Computed values

DFT (PBE) run on HfGeSi2N4O2 [#1] finished: mean atomic volume = 13.9 A^3/atom
DFT (PBEsol) run on In3GaAs4 [R3m], +1.6% biaxial strain in the (0001) plane, other dimensions held finished: lowest optical phonon frequency at Γ (imaginary shown as negative) = 36.16 cm^-1
MACE-MPA-0 (machine-learned potential) run on Hf2ZrNb2N5 [#166] finished: enthalpy of formation = -1.49 eV/atom
r2SCAN meta-GGA run on hexagonal trisodium antimonide, +2% axial strain in the [1-100] direction finished: mean atomic volume = 29.4 A^3/atom [measured: unstrained Na3Sb (P63/mmc): volume 29.48 Å³/atom (diffraction)]
PET-OMat-S (machine-learned potential) run on Bi2FeAlO6 [#123], 6 GPa finished: mean atomic volume = 10.8 A^3/atom
DFT (PBEsol) run on Pb2TiSnO6 [#107] finished: unit cell dimension a = 5.652 Å, c-axis length = 8.083 Å, ρ_calc = 8.706 g/cm^3, average nearest-neighbor distance = 2.073 Å
PBE+U run on CaGd3Si8 [#155] finished: total magnetic moment per atom = 1.91 μ_B/atom
r2SCAN meta-GGA run on Zn5SSe3Te [#44] finished: mean atomic volume = 23.2 A^3/atom
DFT-LDA run on RuFe3C4 [#146], -0.75% (11-20) biaxial strain finished: c-axis length = 6.925 Å, ρ_calc = 7.755 g/cm^3, average nearest-neighbor distance = 1.872 Å, d_min(Ru–first shell) = 1.954 Å, longest Ru bond length in the first coordination shell = 2.014 Å, strain along the (11-20) plane normal = 0.243 %
DFT (PBEsol) run on stannite Cu2CdSiTe4, 2 GPa finished: mean atomic volume = 26.4 A^3/atom
PET-OMat-S (machine-learned potential) run on Ti3CN2 [#12], -3% (001) biaxial strain finished: strain energy = 31.37 meV per atom, average in-plane stress (tensile positive) = -17.80 GPa
DFT (PBE) run on KLaTe2 [#166], +1% axial strain in the [1-100] direction finished: c-axis length = 24.59 Å, ρ_calc = 4.512 g/cm^3, average nearest-neighbor distance = 3.338 Å, d_min(K–first shell) = 3.593 Å, longest K bond length in the first coordination shell = 3.602 Å, average transverse strain = -0.284 % [measured: unstrained KLaTe2 (R-3m): a = 4.666, c = 24.411 Å (diffraction)]
DFT (PBEsol) run on Mn2AuZn [#123] finished: ρ_calc = 10.71 g/cm^3, average nearest-neighbor distance = 2.653 Å, unit cell dimension a = 3.188 Å, c-axis length = 5.675 Å, average distance from the Zn site to its 10 nearest neighbors = 2.681 Å
MACE-MPA-0 (machine-learned potential) run on H3AlO3 [#19], -2% (001) biaxial strain finished: strain energy = 4.710 meV per atom, average in-plane stress (tensile positive) = -5.723 GPa
DFT (PBE) run on InAlSb2 [#156] finished: lowest optical phonon frequency at Γ (imaginary shown as negative) = 37.70 cm^-1
RPBE run on Cd3CS [#47] finished: calculated VBM–CBM gap = 0.00 eV
GW (G0W0 from PBE) run on In2AlP3 [#156], +2% (11-20) biaxial strain finished: calculated VBM–CBM gap = 1.31 eV
DFT (PBE) run on Hf3NiSi4 [#6], +1.5% (010) biaxial strain finished: electronic density of states near the Fermi level (within about 0.2 eV) = 0.530 states/eV per atom
PBE+D3(BJ) run on AlBNAs [P-6m2], -1% uniaxial strain along [11-20] finished: c-axis length = 6.485 Å, ρ_calc = 3.554 g/cm^3, average nearest-neighbor distance = 1.873 Å, d_min(B–first shell) = 1.873 Å, longest B bond length in the first coordination shell = 1.879 Å, average transverse strain = 0.200 %
DFT (PBE) run on Ruddlesden-Popper distrontium stannate [#139] finished: ρ_calc = 5.520 g/cm^3, average nearest-neighbor distance = 2.166 Å, unit cell dimension a = 4.118 Å, c-axis length = 12.70 Å, average distance from the Sr site to its 9 nearest neighbors = 2.798 Å [measured: a = 4.037, c = 12.53 Å (K2MgF4 type)]
DFT (PBEsol) run on BaY2MnO5 [#71], -1.6% axial strain in the [100] direction finished: unit cell dimension a = 3.697 Å, cell length b = 5.749 Å, c-axis length = 11.48 Å, ρ_calc = 6.125 g/cm^3, average nearest-neighbor distance = 2.206 Å, d_min(Y–first shell) = 2.227 Å
DFT (PBEsol) run on In2ClBr, two-dimensional crystal, +3% in-plane biaxial strain (remark: doubtful) finished: EA = 2.83 eV
PBE+D3(BJ) run on Al4TeSeS2 [#156] finished: calculated Eg (direct) = 1.211 eV
PET-OMAD-S (machine-learned potential) run on InBiTe [#156] finished: lowest optical phonon frequency at Γ (imaginary shown as negative) = 22.70 cm^-1
HSE06 hybrid DFT run on nitrate of soda [#155], sheared by +6.75% between the [1-100] and [0001] axes finished: calculated Eg (direct) = 5.370 eV
DFT (PBEsol) run on MnFe2Pd4Ni5 [P4mm], -1.2% biaxial strain in the (110) plane finished: strain along the (110) plane normal = 1.016 %
revPBE run on YScGaN3 [#156], at the lattice parameters of YScInN3 finished: calculated VBM–CBM gap = 0.99 eV
MACE-MPA-0 (machine-learned potential) run on Au3Cu3Sn2 [#25] finished: enthalpy of formation = 0.00 eV/atom
DFT (PBE) run on Hf3ZrN4 [Imm2], -2% uniaxial strain along [010] finished: electronic density of states near the Fermi level (within about 0.2 eV) = 0.230 states/eV per atom, strain energy = 7.536 meV per atom, uniaxial tensile stress (negative in compression) = -10.32 GPa
DFT (PBE) run on RbVF3 [P63/mmc] finished: max. atomic spin moment ms = 2.646 Bohr magnetons
DFT (PBEsol) run on ferroelectric sodium nitrite, -3.6% (100) biaxial strain finished: longest O bond length in the first coordination shell = 1.266 Å, strain along the (100) plane normal = 4.147 %
SCAN run on GaAlO3 [Cm] (remark: doubtful: it includes the strain energy of another functional's geometry) finished: enthalpy of formation = -2.74 eV/atom